Th2Co7 (P63/mmc): calculated and measured properties

Volume: lab: 14.98 Å³/atom (diffraction) | calculated: r²SCAN 14.73 Å³/atom